Formula & Symmetry & System & measured & Method & Remark & Result \\
\hline
ScNi$_{6}$C$_{2}$Te$_{2}$ & Pm & - & - & PBEsol & - & computed band gap 0.0 eV \\
2H-BaCoO3 & P63/mmc & neutral Ba vacancy, 30-atom cell & - & r2SCAN & - & electronic density of states near the Fermi level (within about 0.4 eV) 0.324 states/eV per atom; degree of spin polarisation around E$_{F}$ -96.61 %; net spin magnetic moment per cell 8 μB; maximum spin magnetic moment on a single atom 0.967 μB \\
Rb$_{2}$PdC$_{2}$ & P-3m1 & - & smallest direct gap 2.77 eV (powder, diffuse reflectance) & PBE & - & computed minimum direct energy gap 1.548 eV \\
K & Im-3m & (110) surface, 3.7 Å film & K (Im-3m): mean surface energy 0.12 J/m² & LDA & doubtful: it includes the strain energy of another functional's geometry & surface energy γ 0.1 J m-2 \\
Hf$_{2}$TiC$_{3}$ & P-3m1 & - & - & MS2 & - & electronic density of states near the Fermi level (within about 0.4 eV) 0.136 states/eV per atom \\
α-quartz germanium dioxide & P3$_{2}$21 & - & volume 13.53 Å³/atom (diffraction) & SevenNet-0+D3(BJ) (machine-learned potential) & - & volume 14 Å³ per atom \\
wurtzite InN & P63mc & (10-10) surface, 6.2 Å film & bulk InN (P63mc): band gap 0.7 eV (300 K, direct) & HSEsol & - & computed minimum direct energy gap 1.337 eV \\
PTaC$_{2}$ & - & Sn dopant on a P site (4-fold site) in a sheet, 1 in 8 & - & optB88-vdW & - & electronic density of states near the Fermi level (within about 0.4 eV) 0.265 states/eV per atom \\
SnSi$_{3}$(11-20) surface & R3m & 4.1 Å film, hydrogen-capped & - & HSE06@PBE & - & electron affinity (EA) 2.8 eV \\
SrAg$_{2}$(110) surface & Imma & 6.2 Å film & - & PBE & - & electronic density of states near the Fermi level (within about 0.2 eV) 0.412 states/eV per atom \\
B$_{2}$NP & R3m & - & - & LAK & - & harmonic mean of the directional hole effective masses 0.283 m_e \\
Ga$_{4}$TeSe$_{2}$S & P3m1 & neutral Ga on the Te site, 32-atom cell & - & PBE+D3(BJ) & - & mean outward relaxation of the nearest neighbours around the defect -0.206 Å; maximum host-atom displacement Δr$_{max}$ 0.272 Å \\
Mg$_{3}$AsSb & Pmm2 & Ge dopant on a Sb site, 25% Ge & - & r2SCAN & - & a 4.243 Å; unit-cell edge length b 4.614 Å; unit cell dimension c 6.541 Å; average distance from the dopant site to its 6 nearest neighbors 2.701 Å; change in cell volume per atom -2.742 % \\
Ba2CaNBi & P4/mmm & - & - & PBEsol & - & incompressibility 44 GPa \\
epsilon-dititanium nitride(001) surface & - & 7.5 Å film & - & PBEsol & - & surface energy γ 3.0 J m-2 \\
Mg$_{3}$ZnO$_{4}$ & R-3m & - & - & HSEsol & - & computed minimum direct energy gap 5.131 eV \\